orthorhombic Rb2Te3 (Pnma) was studied in HSE06, where its calculated smallest direct gap equals 1.64 eV and its calculated energy gap including spin-orbit interaction equals 1.37 eV.

trigonal Ga2MgSe4 (P-3m1) was studied in HSE06, where its calculated smallest direct gap equals 1.27 eV. In experiments on Ga2MgSe4 (defect chalcopyrite-like, tetragonal, I-4), the band gap is 2.96 eV (powder, 300 K, UV-Vis-NIR diffuse reflectance).

Within HSE06, CsPbF3 (R3c) is found to have a calculated smallest direct gap of 4.82 eV.

Within HSE06, hexagonal KGe2H (P63mc) is found to have a calculated smallest direct gap of 1.25 eV.

Within r2SCAN+rVV10, triclinic ReHgO4 (P-1) is found to have a calculated smallest direct gap of 2.76 eV.

triclinic ordered NbOBr1.5Cl0.5 (P1) was studied in HSE06, where its calculated smallest direct gap equals 1.97 eV.

cubic PdCs2F6 (Fm-3m) was studied in r2SCAN, where its calculated smallest direct gap equals 2.89 eV.

monoclinic Co3LuO6 (C2/m) was studied in r2SCAN, where its calculated smallest direct gap equals 1.87 eV.

tetragonal SnBaNa2S4 (I-42m) was studied in HSE06, where its calculated smallest direct gap equals 3.65 eV. In experiments on SnBaNa2S4 (I-42d), the band gap is 3.27 eV (powder).

Within HSE06, monoclinic SnN2H6Br2 (C2) is found to have a calculated smallest direct gap of 3.39 eV.

tetragonal Ga2SrCl8 (I-4) was studied in HSE06, where its calculated smallest direct gap equals 5.58 eV.

Within HSE06, RbWO3F (Cm) is found to have a calculated smallest direct gap of 3.95 eV.

RbB3O5 (P212121) was studied in r2SCAN, where its calculated smallest direct gap equals 6.23 eV.

Within r2SCAN+rVV10, cubic AlNa3F6 (Ia-3d) (NSP calculation) is found to have a calculated smallest direct gap of 6.93 eV.

Within HSE06+D3, orthorhombic InSbS3 (Pnma) is found to have a calculated smallest direct gap of 2.16 eV, a calculated energy gap including spin-orbit interaction of 2.01 eV, a theoretical density of 4.91 g/cm^3 and an E_hull (compound itself excluded from the hull) of -12 meV per atom.

rhombohedral WCaBa2O6 (R-3) was studied in HSE06, where its calculated smallest direct gap equals 4.36 eV. Experimentally, WCaBa2O6 (I4/m) has a band gap of 3.6 eV (powder, diffuse reflectance).

orthorhombic MgBiO2Br (Cmcm) was studied in HSE06, where its calculated smallest direct gap equals 4.72 eV, its theoretical density equals 6.18 g/cm^3 and its E_hull (compound itself excluded from the hull) equals 102 meV per atom.

CuAlO2 (Fd-3m) was studied in HSE06, where its calculated smallest direct gap equals 1.74 eV.

Within HSE06, orthorhombic SnSrS3 (Pnma) is found to have a calculated smallest direct gap of 1.93 eV and a calculated energy gap including spin-orbit interaction of 1.61 eV.

tetragonal Al2TlLiTe4 (I422) was studied in HSE06, where its calculated smallest direct gap equals 2.39 eV.

monoclinic WO3 (Cc) was studied in HSE06, where its calculated smallest direct gap equals 4.65 eV and its theoretical density equals 5.74 g/cm^3. Experiment gives WO3 (P21/c) a smallest direct gap of 3.5 eV (direct optical gap, photoelectrochemical) and a density of 7.16 g/cm³.

Within HSE06, In3AsTe2Br2 (P3m1) is found to have a calculated smallest direct gap of 1.66 eV.

monoclinic NbO2F (Cc) was studied in HSE06, where its calculated smallest direct gap equals 3.67 eV. Experimentally, NbO2F (ReO3 type, Pm-3m) has an optical gap of 3.1 eV (diffuse reflectance).

monoclinic SbTeI (C2/m) was studied in HSE06, where its calculated smallest direct gap equals 1.54 eV.